First-principles data

[DFT (r2SCAN)] hexagonal Ti₆SnSb₂ (titanium tin antimonide) (P6̄2m), (101̄0) face, d_slab = 18.6 Å: mean distance to the nearest neighbour = 2.750 Å, distance between the film's outermost nuclei = 16.84 Å, shortest distance between two atoms = 2.652 Å
[DFT (r2SCAN)] monoclinic Co₆Ga₄Sn₃Ge (cobalt gallium tin germanide) (C2): volume = 14.5 Å³ per atom
[MGGAC] tetragonal Sc₂Ga₈Al intermetallic (P4/mmm): density of states within about 0.4 eV of the Fermi level = 0.325 states/eV per atom
[hybrid DFT (HSE06)] Ru5Pt7 (Cm), Ni substituting for Pt (site 1 of 7), 1 in 21: density of states within about 0.4 eV of the Fermi level = 0.700 states/eV per atom
[DFT (PBEsol)] orthorhombic La₃YBi₂Sb₂ (lanthanum yttrium bismuth antimonide) (Cmmm): volume = 33.2 Å³ per atom
[r2SCAN+SOC] KZrTe2 (R3m), (11-20) surface, 8.1 Å film: calculated band gap = 0.00 eV
[PET-OMat-S (machine-learned potential)] BaIrRhCu (R3m): shear modulus (Hill average) = 28.25 GPa, Young's modulus (Hill average) = 75.56 GPa, elastic constant C11 = 199.1 GPa, elastic constant C12 = 89.74 GPa, elastic constant C13 = 21.75 GPa, elastic constant C33 = 101.2 GPa
[DFT (LDA)] cubic KVCl₆ (potassium vanadium chloride) (F4̄3m), (110) face, d_slab = 10.2 Å: ionization potential = 7.29 eV
[DFT (r2SCAN)] monoclinic zirconium trialuminide (C2/m), neutral Al vacancy defect (site 1 of 3), 32-atom supercell, Al-rich conditions: formation energy = 2.05 eV
[PET-OMat-S (machine-learned potential)] tetragonal Hf₂MoGe₂ (hafnium molybdenum germanide) (P4/mbm): volume = 17.6 Å³ per atom
[TASK] monoclinic PtNiGe₂ (platinum nickel germanide) (P2₁/m), (010) face, d_slab = 9.0 Å: density of states within about 0.2 eV of the Fermi level = 0.438 states/eV per atom
[SevenNet-l3i5 (machine-learned potential)] tetragonal Ti₃Ni₅ intermetallic (P4/mmm): formation energy = -0.48 eV per atom
[rVV10] trigonal Pt₃Nb₂S₆Se₄ (P3m1), Ta dopant on a Nb site (next to 6 S), on 1 of 6 sublattice sites: density of states within about 0.4 eV of the Fermi level = 0.350 states/eV per atom
[DFT (PBEsol)] trigonal NiLaO₆I (P312), (112̄0) face, d_slab = 7.8 Å: electron affinity = 5.20 eV
[PET-OMat-S (machine-learned potential)] tetragonal Ni₃CoY₂Si₃Ge (P4̄m2): energy of mixing from Y2CoNi3Ge4 and Y2CoNi3Si4 in the P-4m2 structure = 8.236 meV/atom
[r2SCAN+SOC] hexagonal ScPt₂Zn intermetallic (P6₃/mmc), (112̄0) face, d_slab = 10.6 Å: work function = 4.44 eV
[hybrid DFT (HSE06)] La4Se7S (P1): energy of mixing from LaSe2 and LaS2 in the P21/c structure = 1.473 meV/atom
[HISS+SOC] monoclinic HgAg₂SiSe₃Te (Cm), (010) face, d_slab = 16.7 Å (remark: doubtful: it includes the strain energy of another functional's geometry): surface energy = 0.25 J/m²
[DFT (r2SCAN)] hexagonal V₃Se₄ (vanadium selenide) (P6₃/m), (0001) face, d_slab = 5.0 Å: surface energy = 0.74 J/m²
[PET-OMat-S (machine-learned potential)] tetragonal Mg₂Sc₂Ir₄B (magnesium scandium iridium boride) (I4/mmm), C dopant on a B site, on 1 of 4 sublattice sites: substitution energy = 1.39 eV
[DFT (r2SCAN)] tetragonal Sc₂ZrZn intermetallic (P4/mmm), (110) face, d_slab = 9.0 Å: work function = 3.43 eV
[HLE17] orthorhombic copper metasilicate (Pmma), Al dopant on a Si site, doped with 25% aluminum (remark: not the ground state): net spin moment of the cell = 3.007 μB, largest spin moment on one atom = 0.486 μB
[optPBE-vdW] cubic ZrFeZn₄ intermetallic (F4̄3m), Cr dopant on a Fe site, on 1 of 4 sublattice sites (remark: doubtful): substitution energy = 0.08 eV
[r2SCAN-L] chalcopyrite AgAlSe2 (I-42d), S substituting for Se, 1 in 16: calculated widest gap near the Fermi level = 1.605 eV, calculated gap between filled and empty levels = 1.605 eV [expt.: undoped AgAlSe2 (I-42d): band gap 2.55 eV]